Computed values

| formula | space group | case | theory | result | measured |
|---|---|---|---|---|---|
| Co₄Ni₅Pt intermetallic | Amm2 | - | r2SCAN | volume per atom 11 Å³/atom | - |
| tantalum niobium vanadium carbide TaNbVC₂ | R3m | B on the C site (next to 3 Ta and 3 V), on 1 of 14 sublattice sites | PBEsol | electronic DOS in a window of about ±0.4 eV centered on the Fermi energy 0.415 states/eV per atom | - |
| ordered Mg₀.₅Cd₀.₅Se | Cm | (010) surface, thickness t = 4.3 Å | PBEsol | E_surf 0.4 J m-2 | - |
| Sr₂ZnPAs | Cmc2₁ | (100) surface, thickness t = 4.2 Å | GAM | VBM depth below vacuum 2.9 eV | - |
| Pb2Sn2SeTe3 | C2/m | - | PBEsol | modulus of rigidity (Hill average) 27.89 GPa; Hill-averaged Young's modulus 69.89 GPa; VRH Poisson's ratio 0.253; longitudinal wave velocity of the polycrystalline aggregate 3.360 km/s; polycrystalline transverse sound velocity 1.932 km/s; Debye temperature from elastic constants 203.5 K | - |
| Ge₄C | R3̄m | (112̄0) surface, thickness t = 3.7 Å | HSE06 | workfunction 4.9 eV | - |
| La₄NS₃Cl₃ | P6₃mc | P on the N site, on 1 of 4 sublattice sites | r2SCAN | energy of substitution 3.0 eV | - |
| Fe3PtNi2 | Pmma | (100) surface, 7.3 Å film | PBEsol | net magnetization 1.7 μB per atom | - |
| WPdAu₃ intermetallic | Cm | - | EAM (force field) | volume per atom 17 Å³/atom | - |
| Ti₃SiO₈ | Immm | - | DD-RSH-CAM | calculated bandgap 3.9 eV | - |
| KBC₄N₄ | I4₁/a | - | r2SCAN | lattice constant a 6.993 Å; c 14.19 Å | a = 6.976, c = 14.21 Å (single crystal, single-crystal X-ray diffraction) |
| titanium iridium germanide Ti₃Ir₂Ge₃ | P6̄2m | Al on the Ge site, on 1 of 9 sublattice sites | PBEsol | energy of substitution 0.1 eV | - |